DFT results

[GGA-PBEsol] HfSnS4 (space group Imma, No. 74) (remark: without LO-TO splitting): highest-frequency Γ mode without LO–TO splitting = 327 cm-1
[PET-OMat-S (machine-learned potential)] SnC (space group R-3m): volume per atom = 17.0 Å^3/atom
[HSE06@PBE] Al2TaNbN4O2 (space group P1, No. 1), under biaxial strain of -1% in the (001) plane: calculated direct band gap = 4.425 eV
[r²SCAN] BaSrCdAs2 (space group P3m1, No. 156), same cell size and shape as BaSrZnAs2: calculated direct band gap = 0.366 eV
[GGA-PBEsol] GaS, sheet: conduction-band effective mass = 0.21 m_0
[GGA-PBEsol] Mg2Zn3O5 (space group R3m, No. 160), under biaxial strain of +0.8% in the (0001) plane: E_strain = 0.866 meV atom⁻¹, mean in-plane stress σ∥ (positive = tensile) = 1.974 GPa
[HSE06@PBE] fluorite-type silicon dioxide: calculated Eg = 3.65 eV; vs lab value: SiO2 (quartz, P3121): band gap = 9.0 eV (approximate)
[GGA-PBEsol] wurtzite cadmium selenide: C33 = 82.64 GPa, C44 = 12.68 GPa; vs lab value: C33 = 83.6 GPa (hexagonal), C44 = 13.4 GPa
[r²SCAN] Ti2W2AlC3 (space group P3m1, No. 156), +2% uniaxial strain parallel to [0001]: strain averaged over the two transverse directions = -0.401 %
[GGA-PBE] GeS, sheet (remark: doubtful: it relaxed to a cell whose proportions differ from the given one's by over 8%): E_vac − E_CBM = 3.35 eV
[PET-OMat-S (machine-learned potential)] silver indium telluride (AgInTe2) (space group P-4m2, No. 115) (remark: without LO-TO splitting): highest-frequency Γ mode without LO–TO splitting = 162 cm-1; vs lab value: AgInTe2 (I-42d): highest zone-centre phonon = 168 cm⁻¹ (far-infrared reflectivity)
[PET-OMat-S (machine-learned potential)] RbCuCrN2 (space group P-4m2): volume per atom = 16.3 Å^3/atom